Calculated properties

crystal; symmetry; case; functional; remark; result; observed
AlB₅N₅P; P3m1, no. 156; -; r2SCAN+D3(BJ); -; "a-axis lattice constant 2.652 Å; lattice constant c 20.05 Å; ρ_calc 2.476 g/cm^3; nearest-neighbor distance averaged over all atoms 1.608 Å"; -
Ge₂ZrSnO₆; I4mm, no. 107; -; WC; doubtful: it includes the strain energy of another functional's geometry; E_form -1.79 eV atom⁻¹; -
PbVO3; P4mm; -; DFT-HSE06; -; largest on-site spin moment 0.998 Bohr magnetons; -
cadmium chloride (CdCl₂); R3̄m, no. 166; +1% biaxial strain parallel to (0001); PBE+D3(BJ); -; calculated band gap Eg 3.38 eV; unstrained CdCl2 (R-3m): band gap 6.4 eV (single crystal, near-normal-incidence reflectance)
SnBiSbTe₄; -; 2D sheet, in-plane εxx = εyy = +1.5%; WC; -; calculated smallest direct gap 0.849 eV; -
TaNbB2; Amm2; +3% uniaxial strain along [100], other dimensions held; PET-MAD-S 1.6 (machine-learned potential); -; "energy difference ΔE with respect to the unstrained lattice 14.53 meV/atom; uniaxial tensile stress (negative in compression) 13.29 GPa"; -
Nb3Al5; Pmmm; -; DFT-r2SCAN; -; "ρ_calc 5.301 g/cm^3; nearest-neighbor distance averaged over all atoms 2.756 Å; a-axis lattice constant 3.864 Å; cell length b 4.032 Å; lattice constant c 8.317 Å; average distance from the Nb site to its 12 nearest neighbors 2.856 Å"; -
ordered CaZr₀.₅Ti₀.₅O₃; I4/m, no. 87; -; DFT-PBE; doubtful; hole eff. mass (directional harmonic avg.) 0.752 m_0; -
Mg4MnO5; R-3m; -0.8% uniaxial strain along [0001]; MACE-MPA-0 (machine-learned potential); -; "energy difference ΔE with respect to the unstrained lattice 0.548 meV/atom; uniaxial tensile stress (negative in compression) -2.160 GPa"; -
SnGe; P63mc; +1.6% uniaxial strain along [11-20]; DFT (LDA); -; "energy difference ΔE with respect to the unstrained lattice 2.139 meV/atom; uniaxial tensile stress (negative in compression) 1.524 GPa"; -
Fe3Co2Ni; P4/mmm; +1% biaxial strain in the (100) plane; DFT-PBE; -; "average DOS within approximately ±0.2 eV of the Fermi level 1.050 states/eV per atom; electron spin polarization in an energy window around EF -71.26 %; largest on-site spin moment 2.797 Bohr magnetons; energy difference ΔE with respect to the unstrained lattice 0.586 meV/atom; mean in-plane normal stress in the tension-positive convention 1.053 GPa"; -
SnMoS4; P21/m; -1% biaxial strain in the (001) plane; PBE+D3(BJ); -; "a-axis lattice constant 5.962 Å; cell length b 3.402 Å; lattice constant c 11.75 Å; ρ_calc 4.839 g/cm^3; nearest-neighbor distance averaged over all atoms 2.474 Å; minimum first-shell coordination distance d_min of Mo 2.402 Å"; -
α-Ta₂C; P3̄m1, no. 164; -2% biaxial strain parallel to (0001); DFT-PBE; -; lowest zone-centre optic mode frequency (negative when imaginary) 127.6 cm⁻¹; -
In5BN6; P31m; -; DFT-PBEsol; -; mean atomic volume 13.3 Å³/atom; -
α-SnO; P4/nmm; -; PBE+D3(BJ); -; "a-axis lattice constant 3.838 Å; lattice constant c 4.748 Å; ρ_calc 6.397 g/cm^3; nearest-neighbor distance averaged over all atoms 2.243 Å; minimum first-shell coordination distance d_min of O 2.243 Å; distance from O to its farthest first-shell neighbor 2.243 Å"; a = 3.802, c = 4.836 Å (tetragonal), density 6.446 g/cm³ (tetragonal, 273 K)
BaBrI; F4̄3m, no. 216; in the unit cell of BaClI; PBE+D3; -; lowest zone-centre optic mode frequency (negative when imaginary) 87.47 cm⁻¹; -